Task: estimate the DFT-LDA result for GaInN2 (P4/mmm, No. 123).
Answer: computed band gap 0.00 eV
In the lab, In0.5Ga0.5N (alloy, wurtzite, P63mc) shows a band gap of 1.75 eV (film, 295 K, optical absorption).

Task: estimate the r2SCAN meta-GGA result for SnGe (C2/m, No. 12) (ε_biax = +2.25% in the (001) plane) (remark: doubtful: it includes the strain energy of another functional's geometry).
Answer: E_strain 3.420 meV/atom

Q: What does DFT (PBE) give for Cu2O (Pn-3m, No. 224)?
A: The computed minimum direct energy gap is 0.606 eV.
In experiments on it, the band gap is 2.0 eV (0 K).

Task: estimate the MACE-MPA-0 (machine-learned potential) result for KAsO2 (Pbcm) (-2% biaxial strain in the (100) plane).
Answer: cell volume per atom 18.9 A^3/atom
As measured, unstrained KAsO2 (Pbcm) has a volume of 18.03 Å³/atom (diffraction).

Q: What does HSE06 hybrid DFT give for a sheet of BiSb3S6?
A: The computed band gap is 1.25 eV.

Task: estimate the DFT (PBEsol) result for Hf2Zr3O10 (R-3m, No. 166).
Answer: cell volume per atom 10.7 A^3/atom

Task: estimate the PBE+D3(BJ) result for 2H-SnS2 (P-3m1).
Answer: cell volume per atom 22.5 A^3/atom

Q: What does r2SCAN+rVV10 give for Sr4Al2TaNbO12 (I4/mmm, No. 139)?
A: The ΔH_f is -3.34 eV per atom.

Q: What does DFT (PBEsol) give for Y3Au4 (R-3)?
A: The cell volume per atom is 21.7 A^3/atom.

Task: estimate the DFT (PBE) result for CoNi3B2 (Fmm2, No. 42).
Answer: cell volume per atom 8.7 A^3/atom

Task: estimate the DFT (PBE) result for B2 AlPd (Pm-3m).
Answer: average DOS within approximately ±0.2 eV of the Fermi level 0.321 states/eV per atom, G_Hill 51.32 GPa, E_Hill 138.7 GPa, C11 190.9 GPa, C12 138.0 GPa and C44 79.82 GPa

Q: What does MACE-MPA-0 (machine-learned potential) give for In2GaAlS6 (Cm)?
A: The cell volume per atom is 23.2 A^3/atom.